PET-OMat-S (machine-learned potential) predicts that HfZr₂NbO₈ in Pmm2, orthorhombic has a volume of 11.3 Å³/atom.
PBE+rVV10L gives cubic LaTiO3 in Pm-3m (at 4 GPa) a volume of 12.0 Å³/atom. As measured, LaTiO3 (Pm-3m) at ambient pressure has a volume of 12.05 Å³/atom (diffraction).